DFT results

With SCAN, we obtain for MgPb2SnS4 (No. 10) (uniaxial ε_[100] = +2.4%, ε⊥ = 0) a strain energy of 3.896 meV per atom and a uniaxial tensile stress (negative in compression) of 2.243 GPa.
Calculations on TiNb2Ga (No. 131) (fixed TiNb2Sn cell) with BEEF-vdW yield a N(E) within ~0.2 eV of EF of 1.591 states/eV per atom.
Calculations on ordered MgZr0.5Ti1.5O5 (No. 8) with SevenNet-0+D3(BJ) (machine-learned potential) yield a K0 of 155 GPa.
With r2SCAN meta-GGA, we obtain for Ti6Al2C (No. 189) a crystal density of 4.336 g/cm³, a mean nearest-neighbor separation of 2.500 Å, a cell parameter a of 7.038 Å, a lattice parameter c of 3.153 Å and a mean Al-site bond distance (CN = 9) of 2.716 Å.
With PET-OMAD-S+D3(BJ) (machine-learned potential), we obtain for ordered Ga0.2Al0.8N (No. 160) a formation energy from the elements of -1.4 eV atom⁻¹.
Calculations on CaTiZnGa (F-43m) with r2SCAN meta-GGA yield a N(E) within ~0.2 eV of EF of 0.632 states/eV per atom, a mean Fermi speed of 2.570 10⁵ m/s, a spin polarization P close to the Fermi level of 56.98 %, a maximum atom-resolved spin moment of 1.135 μ_B, a free-carrier plasma energy averaged over all directions of 3.084 eV and a (ρλ)_avg over directions of 31.65 10⁻¹⁶ Ω m².
With DFT-LDA, we obtain for ZrMo3CN3 (No. 38) a N(E) within ~0.2 eV of EF of 0.531 states/eV per atom.
With r²SCAN+D4, we obtain for BeHgZnS3 (No. 44) an average volume per atom of 19 Å3/atom.
Calculations on NiIn2SnBi (No. 156) with r2SCAN meta-GGA yield a N(E) within ~0.2 eV of EF of 0.479 states/eV per atom.
With vdW-DF-cx, we obtain for Na2CoO2 (No. 166) a magnetic moment of 0.7 μ_B/atom.
With vdW-DF2, we obtain for GaAl3N2P2 (P3m1) (+4.5% biaxial strain in the (0001) plane, other dimensions held) (remark: without LO-TO splitting) an ω_max(Γ) of 625 1/cm.
With DFT (PBEsol), we obtain for Ir5Cd (P4/mmm) a K0 of 290 GPa.
Calculations on ordered In0.75Al0.25As0.25Sb0.75 (No. 160) with r2SCAN meta-GGA yield an average volume per atom of 32 Å3/atom.
Calculations on ScNiSn (No. 186) with TPSS (remark: doubtful: it includes the strain energy of another functional's geometry) yield a formation energy from the elements of -0.6 eV atom⁻¹.
Calculations on Mg2Sc2Au2AgZn (No. 115) with r2SCAN meta-GGA yield a formation energy from the elements of -0.6 eV atom⁻¹.
Experiment gives unstrained MoP (P-6m2) a band gap of 0 eV (a metal, no gap). Calculations on hexagonal MoP (+1% biaxial strain parallel to (11-20)) with HISS yield a calculated band gap of 0.0 eV.